At the GGA-PBE level, a (110) film of TlAs (about 9 Å thick) shows a VBM depth below vacuum of 4.69 eV.

At the vdW-DF-C09 level, a (110) slab of monoclinic W5Mo2 (C2/m) (12.9 Å thick film) (remark: doubtful: it includes the strain energy of another functional's geometry) shows a γ_surf of 4.05 J/m².

According to optB86b-vdW, W2SeTe3 (Pm) has an electronic density of states near the Fermi level (within about 0.4 eV) of 0.274 states/eV per atom.

At the revPBE level, CaBe2Ge2 (Cmme) shows an electronic density of states near the Fermi level (within about 0.4 eV) of 0.147 states/eV per atom.

At the PW91 level, tetragonal CoPd (P4/mmm) shows a computed energy band gap of 0.00 eV. Experimentally, Pd0.5Co0.5 (alloy) has a band gap of 0 eV (metallic, no gap).

According to r²SCAN, β-silicon nitride has an E_form of -1.28 eV atom⁻¹. Experimentally, Si3N4 (P63/m) has a formation enthalpy of -828 kJ/mol (powder, 298.15 K, fluorine combustion calorimetry).

According to LDA, a 2D sheet of rhombohedral BiSbTe3 (R3m) (1L) has an electron affinity χ of 4.51 eV.

At the PET-OMAD-S+D3(BJ) (machine-learned potential) level, a Mg-for-Al substitution in zinc-blende aluminum phosphide (F-43m) (site fraction 1/16) shows a ΔE_sub of 0.97 eV.

At the GGA-PBEsol level, a Si-for-In substitution (site 2 of 3) in monoclinic ScInN2 (P2/m) (25% Si-doped) shows a lattice parameter a of 5.473 Å, a lattice parameter b of 3.243 Å, a lattice parameter c of 10.52 Å, an average distance from the dopant site to its 6 nearest neighbors of 2.164 Å and a ΔV/V (per-atom volumes) of -2.752 %.

At the GGA-PBE level, a neutral Si vacancy (site 5 of 8) in monoclinic SnSi4 (Cm) (supercell of 30 atoms) shows a computed gap between the highest occupied and lowest unoccupied levels of 0.000 eV.

According to MACE-MPA-0+D3(BJ) (machine-learned potential), Ge substituting for Si (site 2 of 2) in Mg4SnSi3N8 (C2) (1 in 6) has a ΔE_sub of 2.16 eV.

According to SevenNet-l3i5 (machine-learned potential), a (010) slab of orthorhombic Fe3CoPdNi (Amm2) (3.6 Å thick film) has a γ_surf of 1.60 J/m².

According to LDA, a 2D sheet of monoclinic Sn3Ge5S3Se5 (Pm) (2-layer slab) has a hole effective mass mh* harmonically averaged over directions of 0.275 mₑ.

According to r²SCAN+rVV10, a (110) slab of chalcopyrite zinc tin antimonide (6.7 Å thick film) has a work function Φ of 4.79 eV.

At the rSCAN level, a (11-20) slab of trigonal SnGe2SeTe2 (P3m1) (6.3 Å thick film) shows a computed energy band gap of 0.49 eV.

According to r²SCAN+rVV10, CuAu-ordered copper indium diselenide (remark: doubtful) has a VRH shear modulus G of 21.11 GPa, a VRH Young's modulus of 57.07 GPa, a C11 of 101.6 GPa, a C12 of 37.51 GPa, a C13 of 54.67 GPa and a C33 of 81.01 GPa. Experiment gives CuInSe2 (I-42d) a shear modulus of 21.81 GPa (polycrystal, 295 K, from pulse-echo speeds of sound) and a Young's modulus of 58.94 GPa (polycrystal, 295 K, from pulse-echo speeds of sound).

At the LDA level, a (110) slab of rock-salt scandium nitride (Fm-3m) (8.0 Å thick film) shows a work function Φ of 3.56 eV.

According to r²SCAN, the neutral Si self-interstitial in trigonal barium disilicide (P-3m1) (in the silicon-rich limit, using a cell of 54 atoms) has an E_f of 2.88 eV.

At the PBE+D3(BJ) level, a P-for-S substitution (site 3 of 3) in trigonal TiSnS3Te (P3m1) (-0.5% biaxial strain in the (0001) plane (indexed on the ordered cell), 16.7% P doping) shows a lattice parameter a of 3.588 Å, a lattice parameter c of 11.95 Å, an average distance from the dopant site to its 3 nearest neighbors of 2.653 Å and a ΔV/V (per-atom volumes) of -0.134 %.

At the GGA-PBEsol level, a (11-20) slab of hexagonal Ti2Sn (P63/mmc) (4.7 Å thick film) shows a work function Φ of 4.31 eV.

At the PBE+D3 level, a 2D sheet of rhombohedral Sb2Se2Te (R-3m) (2-layer slab) shows a VBM depth below vacuum of 5.22 eV.

At the WC level, a neutral Zn vacancy in zinc silicate-II (supercell of 28 atoms) (remark: doubtful) shows a total magnetic moment per cell of 2 μ_B.

According to SevenNet-0 (machine-learned potential), trigonal Li2F (P-3m1) has an average volume per atom of 12.9 Å^3/atom.

According to GGA-PBEsol, a neutral Ba vacancy in BaTiO3 (Amm2) (30-atom cell, from the pure elements) has an E_f of 9.15 eV.